Calculations on gray antimony (Sb) (-2.25% biaxial strain in the (10-10) plane, other dimensions held) with GGA-PBEsol (remark: doubtful) yield a λ of 0.245 and a mean free path le of conduction electrons at 300 K of 23.08 nm.

Calculations on hexagonal magnesium diboride (-1.5% uniaxial strain along [11-20]) with r²SCAN yield a λ of 0.666 and a mean free path le of conduction electrons at 300 K of 18.94 nm. In experiments on unstrained MgB2 (P6/mmm), the electron–phonon coupling constant is 0.89 (polycrystal, 87.7% dense, by McMillan's formula, McMillan formula with Tc = 39 K).

Calculations on CsCl-type ruthenium aluminide (at 5 GPa) with GGA-PBEsol yield a λ of 0.358 and a mean free path le of conduction electrons at 300 K of 9.362 nm.

Calculations on aluminum (Fm3̄m, cubic) (+0.5% uniaxial strain along [110]) with r²SCAN yield a λ of 0.377 and a mean free path le of conduction electrons at 300 K of 26.89 nm. Experiment gives unstrained Al (Fm-3m) an electron–phonon coupling constant of 0.38 (by McMillan's formula, inverted McMillan formula from Tc and the Debye temperature).

Calculations on Nb (Im-3m) with r²SCAN yield a λ of 1.581 and a mean free path le of conduction electrons at 300 K of 2.395 nm. When it is measured, the electron–phonon coupling constant is 0.97 (empirical, from tunnelling and Tc data).

With GGA-PBEsol, we obtain for WNb (Pm3̄m, cubic) (1 + 1 superlattice) a λ of 0.258 and a mean free path le of conduction electrons at 300 K of 17.64 nm.

With GGA-PBEsol, we obtain for fcc Ir (Fm-3m) a λ of 0.396 and a mean free path le of conduction electrons at 300 K of 9.122 nm. In experiments on it, the electron–phonon coupling constant is 0.33 (by McMillan's formula, from Tc and Debye temperature with mu* = 0.13).

With GGA-PBEsol, we obtain for 3R-calcium disilicide (R3̄m, rhombohedral) (+1.2% uniaxial strain along [11-20]) (remark: doubtful: the k-mesh, or the interpolation on it, may be too coarse) a λ of 0.174.